With LDA, we obtain for a 2D slab of ordered PtSe₀.₂₅S₁.₇₅ in P3m1 (3-layer stack) (remark: doubtful) a VBM depth below vacuum of 5.70 eV.
With LDA, we obtain for wurtzite InSb in P63mc a heat of formation of -0.08 eV/atom. Experiment gives InSb (F-43m) a formation enthalpy of -7.44 kcal/mol (298 K).
With PET-OMAD-S (machine-learned potential), we obtain for Ti2AgCu in P4mm an average volume per atom of 15.1 Å³ per atom.
With PBEsol, we obtain for the (010) face of NiSi in Pmmn (film thickness 8.1 Å) a theoretical band gap of 0.00 eV. Experiment gives bulk NiSi (Pnma) a band gap of 0 eV (a metal, no gap).
With PET-OMAD-S (machine-learned potential), we obtain for a neutral nitrogen monovacancy in ε-TaN in P6̄2m (36-site supercell, μ_Ta at the Ta-rich limit) a ΔEf of 0.44 eV.
With HSE06@PBE, we obtain for Cs₂SiAs₂ in Ibam a theoretical band gap of 1.79 eV.
With r2SCAN, we obtain for a (0001)-oriented slab of Mn₃Ir (thickness of about 8 Å, with substitution of the outermost Mn by Mg) a DOS near EF (about ±0.2 eV) of 0.793 states/eV per atom.
With GLLB-SC, we obtain for a neutral selenium antisite on the tellurium site in ordered MoSSe₀.₅Te₀.₅ in P3m1 (24-atom supercell) a theoretical maximum bandgap in the neighbourhood of the Fermi energy of 0.416 eV and a theoretical electronic gap between occupied and empty levels of 0.416 eV.
Calculations on the (101̄0) face of wurtzite GaSb (film thickness 11.2 Å) with PBEsol+D3(BJ) yield a theoretical band gap of 0.47 eV. Experiment gives GaSb (P63mc) a band gap of 0.84 eV (nanostructure, monochromated valence EELS onset).
With PW91, we obtain for iron incorporated on the cobalt sublattice in HfMnCoNi in F4̄3m (25% Fe-doped) a DOS near EF (about ±0.4 eV) of 0.834 states/eV per atom, a spin polarization near EF of -14.82 %, a total spin moment per cell of 17.07 μB and a maximum local spin moment of 3.139 μB.
With PBE+D3(BJ), we obtain for a sheet of Ga2TeSe in P-3m1 (1 layer) a cleavage energy Ecl of 0.31 J/m^2.
With LDA, we obtain for CaZnCd₂O₄ in P4̄2m a heat of formation of -1.82 eV/atom.
With PBE, we obtain for Se substituting for S in S in P3221 (1 in 27) a theoretical maximum bandgap in the neighbourhood of the Fermi energy of 2.230 eV and a theoretical electronic gap between occupied and empty levels of 2.230 eV. Experiment gives undoped S (native sulfur, Fddd) a band gap of 2.6 eV (approximate).
With PBEsol, we obtain for a neutral silicon monovacancy in beta-Si₃N₄ in P6₃/m (42-atom supercell) a mean radial displacement of the defect's first coordination shell (positive outward) of 0.093 Å and a maximum atomic displacement in the host lattice of 0.177 Å.
With LAK, we obtain for a neutral tin monovacancy (next to 3 Si and 1 Sn) in ordered Sn₀.₃₇₅Si₀.₆₂₅ in Cmm2 (32-site supercell, μ_Si at the Si-rich limit) (remark: doubtful: it includes the strain energy of another functional's geometry) a ΔEf of 2.39 eV.
Calculations on the (110) surface of LaPtGe in I41md (4.6 Å film) with PBEsol (remark: doubtful: it includes the strain energy of another functional's geometry) yield an E_surf of 1.10 J/m^2.